Simulation summary

compound, symmetry, system, theory, remark, result, expt.
wurtzite InP, P63mc, -, r2SCAN+rVV10, -, bulk modulus B_0 71 GPa, InP (F-43m): bulk modulus = 71 GPa (from measured elastic constants)
ordered Hf₀.₂₅Ti₀.₇₅Ge₀.₅Si₁.₅, P2, -, DFT-PBE, -, minimum first-shell coordination distance d_min of Si 2.574 Å; distance from Si to its farthest first-shell neighbor 3.337 Å, -
NbNi₄Sn, F4̄3m, -, PET-OMat-S (machine-learned potential), -, bulk modulus B_0 178 GPa, -
iron palladium (FePd), Pm3̄m, -, DFT-PBEsol, not the ground state, average volume per atom 13.5 A^3/atom, -
ScB5N6, P-62m, -, rev-vdW-DF2, -, computed bandgap 2.41 eV, -
Sb₂SSeTe, -, "freestanding sheet, in-plane strain: +4.5%, biaxial", DFT (LDA), -, computed direct band gap 1.007 eV, -
tetragonal copper monoiodide, -, +2% strain applied along the [110] axis, optB88-vdW, -, computed bandgap 1.44 eV, "unstrained CuI (F-43m): band gap = 2.9 eV (298 K, direct)"
Ti₃Pb₂S₂, R3̄m, -, DFT-PBE, doubtful: it includes the strain energy of another functional's geometry, formation energy per atom -0.57 eV per atom, -
Rb₂HfClI₅, I4mm, P = 2 GPa, LAK, -, computed direct band gap 2.257 eV, -
Hf₂SiN₄, Fd3̄m, +3% biaxial strain parallel to (111), DFT-r2SCAN, -, strain energy 32.23 meV/atom; average in-plane stress (tensile positive) 14.55 GPa, -
Mn3NiN, Pm-3m, -0.75% uniaxial strain along [001], DFT-PBE, -, magnetic moment per atom 1.45 μ_B/atom, -
ordered Si₀.₅Ge₀.₅, P3m1, -, DFT-PBE, doubtful: the smearing may have much effect on the result, G_H 50.32 GPa; isotropic Young's modulus in the Voigt–Reuss–Hill (VRH) scheme 123.2 GPa; elastic stiffness c11 146.4 GPa; elastic stiffness c12 48.56 GPa, -
Ba₂MnMoO₆, I4/mmm, -, RPBE, not the ground state, average volume per atom 14.4 A^3/atom, Ba2MnMoO6 (Fm-3m): volume = 13.69 Å³/atom (diffraction)
tungsten(IV) sulfide (WS₂), P6₃/mmc, -, PET-OMat-S+D3(BJ) (machine-learned potential), without LO-TO splitting, top zone-centre optical mode 436 cm⁻¹, "highest zone-centre phonon = 438.3 cm⁻¹ (powder, 300 K, infrared reflectance)"
willemite-II trisilicon tetranitride, I4̄3d, -, non-SCC DFTB (tight binding), -, bulk modulus B_0 346 GPa, Si3N4 (P63/m): bulk modulus = 270 GPa (equation of state)
NaCu₇O₄, C2/m, shear strain of +3% between the [010] and [001] directions, DFT-PBE, -, average nearest-neighbour interatomic distance 1.886 Å; minimum first-shell coordination distance d_min of Cu 1.831 Å; distance from Cu to its farthest first-shell neighbor 1.886 Å, -
ScInN2, P4/mmm, +2% uniaxial strain along [001], HSE03, -, computed bandgap 1.39 eV, -
TiTaRu₂, P4/mmm, -, DFT-PBEsol, -, bulk modulus B_0 252 GPa, -
rutile tin(IV) oxide, -, -, DFT-PBE, -, CBM effective mass 0.16 mₑ, electron mass = 0.3 m_e (density-of-states)
rutile titanium(IV) oxide, -, +1% strain applied along the [001] axis, Buckingham (force field), -, strain energy 1.140 meV/atom; uniaxial tensile stress (negative in compression) 3.601 GPa, -
Sn3Ge3Si2, P3m1, -1% biaxial strain in the (11-20) plane, DFT-PBE, -, N(E) within ~0.2 eV of E_F 0.067 states/eV per atom, -
WMoS2Se2, P-6m2, -, PBE+D3(BJ), -, elastic stiffness c13 11.77 GPa; elastic stiffness c33 66.34 GPa; elastic stiffness c44 22.51 GPa, -
Pb₂FeNbO₆, P4/mmm, -, DFT-PBE, doubtful: it includes the strain energy of another functional's geometry, formation energy per atom -1.70 eV per atom, -
ordered YSc₀.₅In₀.₅N₂, P2/m, -, RPBE, -, bulk modulus B_0 154 GPa, -